MS2 run on Ca₂CuO₃ [Immm, no. 71] finished: lattice parameter a = 3.251 Å, b = 3.782 Å, c-axis lattice parameter = 12.127 Å; vs experimental value: a = 3.259, b = 3.779, c = 12.239 Å (diffraction, on the paper's own axes)
HSEsol run on B20 MnSi [P213] finished: lattice parameter a = 4.650 Å; vs experimental value: a = 4.6 Å (cubic B20)